DFT results

r²SCAN+U predicts that Co2Ni3O6 (space group C2/m, No. 12) has a calculated band gap Eg of 2.2 eV. r²SCAN+rVV10 gives InLiMg6O8 (space group I4/mmm, No. 139) a calculated band gap Eg of 3.7 eV. Experiment gives O6Sb2W (P-1) a band gap of 2.42 eV (nanostructure, UV-vis absorption edge of a suspension). DD-r²SCANH with spin-orbit coupling gives O6Sb2W (space group P21/c, No. 14) a calculated band gap Eg of 3.2 eV. HSE06 predicts that SbSe3Ta5 (space group Cm, No. 8) has a calculated band gap Eg of 0.0 eV. r2SCAN gives CaBi2O5 (space group Pbca) a calculated band gap Eg of 1.0 eV. r2SCAN predicts that Cs11Sb3O13 (space group P-1) has a calculated band gap Eg of 1.5 eV. r2SCAN predicts that MoO5Po (space group P21/c, No. 14) has a calculated band gap Eg of 2.8 eV. r²SCANh predicts that O7Si2Ti2 (space group C2/m, No. 12) has a calculated band gap Eg of 2.4 eV. HSE06 gives As2GeSb2Si (space group Pbam, No. 55) a calculated band gap Eg of 1.3 eV. r²SCANh predicts that O48Sn15TeZn16 (space group P1, No. 1) has a calculated band gap Eg of 1.7 eV. LDA predicts that Ir4Si4Zr3 (space group Immm, No. 71) has a calculated band gap Eg of 0.0 eV. HSE06 predicts that CaO4W (space group I41/a, No. 88) has a calculated band gap Eg of 5.7 eV.